DFT results

DFT-r2SCAN gives C1 K4 O5 (P-1) a volume of 18 Å³ per atom. vdW-DF3-opt2 predicts that moschelite (HgI) (I4/mmm) has a volume of 35 Å³ per atom. As measured, it has a volume of 35.39 Å³/atom (diffraction). DFT-PBE gives Mg2 Si1 (Fm-3m) a volume of 21 Å³ per atom. In experiments on it, the volume is 21.34 Å³/atom (diffraction). DFT-PBE predicts that B1 F4 Na1 (Cmcm) has a volume of 14 Å³ per atom. When B1 F4 Na1 (Cmcm) is measured, the volume is 12.11 Å³/atom (diffraction). DFT-r2SCAN gives Eu2 I6 Pb1 (P42/m) a volume of 66 Å³ per atom. DFT-PBE predicts that Cu5 La1 S4 (P2/c) has a volume of 18 Å³ per atom. DFT-PBE predicts that Ba1 I2 O6 (C2/c) has a volume of 20 Å³ per atom. r2SCAN+rVV10 gives Br3 Cs4 Ra1 Sb1 (R3m) a volume of 44 Å³ per atom. DFT-r2SCAN predicts that Fe1 Na1 O6 Te2 (P21/c) has a volume of 13 Å³ per atom. In experiments on Fe1 Na1 O6 Te2 (Pbca), the volume is 13.78 Å³/atom (293 K, diffraction). DFT-r2SCAN predicts that Ti5Be2B4 (Immm) has a volume of 11 Å³ per atom. r2SCAN+U predicts that MnV(BO3)2 (R-3) has a volume of 9 Å³ per atom. r2SCAN+rVV10 predicts that MnI2·2H2O (Pmm2) has a volume of 17 Å³ per atom. r2SCAN+rVV10 predicts that F2 Mg2 O1 (P-3m1) has a volume of 10 Å³ per atom. DFT-r2SCAN predicts that Ba3In2O5Cl2 (I4/mmm) has a volume of 19 Å³ per atom. When it is measured, the volume is 18.64 Å³/atom (diffraction). DFT-r2SCAN gives O10 Rb1 Sr2 Ta3 (P4/mmm) a volume of 15 Å³ per atom. DFT-r2SCAN gives La2 Pd1 Si3 (Fmmm) a volume of 22 Å³ per atom. DFT-r2SCAN predicts that La3 Li1 O1 (Pm-3m) has a volume of 27 Å³ per atom. DFT-r2SCAN predicts that Al3B2P5O20 (P21) has a volume of 13 Å³ per atom. r2SCAN+D4 gives Br4 P2 S1 Te1 (P1) a volume of 34 Å³ per atom. r2SCAN+U predicts that O7 V3 (P63/m) has a volume of 15 Å³ per atom. DFT-PBE gives La1 Pt1 Sn1 (P-62m) a volume of 24 Å³ per atom. Measurements on La1 Pt1 Sn1 (Pnma) find a volume of 23.63 Å³/atom (diffraction). DFT-r2SCAN gives Cu3 S2 (P-4m2) a volume of 16 Å³ per atom. DFT-r2SCAN gives YAl (Pm-3m) a volume of 23 Å³ per atom. r2SCAN+U predicts that F8 Mn1 Ru1 (C2221) has a volume of 16 Å³ per atom.